EuMg3SiN4 (I41/a): theory against experiment

Volume
- lab: 12.47 Å³/atom (293 K, diffraction)
- calculated, r²SCAN: 12.41 Å³/atom